Computed values

We ran PET-MAD-S 1.6+D3(BJ) (machine-learned potential) on caesium silver antimony chloride double perovskite and found that its V/N is 30.1 Å3/atom. As measured, Cs2AgSbCl6 (Fm-3m) has a volume of 30.32 Å³/atom (213 K, diffraction).

We ran DFT (PBEsol) on palladium monoselenide (space group #194) and found that its V/N is 17.9 Å3/atom. As measured, PdSe (P42/mbc) has a volume of 19.50 Å³/atom (153 K, diffraction).

When NiIn2 intermetallic (space group #140) is calculated with DFT (PBE), the V/N is 19.1 Å3/atom.

We ran PET-OMat-S (machine-learned potential) on TaW2Mo2 intermetallic (space group #12) and found that its V/N is 16.4 Å3/atom.

We ran DFT (PBE) on Al5P4As (space group #160) and found that its V/N is 21.4 Å3/atom.

We ran optB88-vdW on CdSnPAs (space group #160) and found that its V/N is 28.7 Å3/atom.

We ran PBE+D3(BJ) on 4H-cadmium diiodide and found that its V/N is 35.4 Å3/atom. When CdI2 (P3m1) is measured, the volume is 35.47 Å³/atom (diffraction).

We ran DFT (PBE) on MgTiAgTl intermetallic (space group #216) and found that its V/N is 19.7 Å3/atom.

We ran Stillinger-Weber (force field) on Cd4HgTe5 (cadmium mercury telluride) (space group #160) and found that its V/N is 33.9 Å3/atom.

When VNbO4 (vanadium niobium oxide) (space group #65) is calculated with PET-OMat-S (machine-learned potential), the V/N is 11.6 Å3/atom.

We ran DFT (PBEsol) on ScAl5N6 (scandium aluminum nitride) (space group #12) and found that its V/N is 8.8 Å3/atom.

We ran DFT (PBEsol) on Ga5As4Sb (space group #8) and found that its V/N is 23.8 Å3/atom.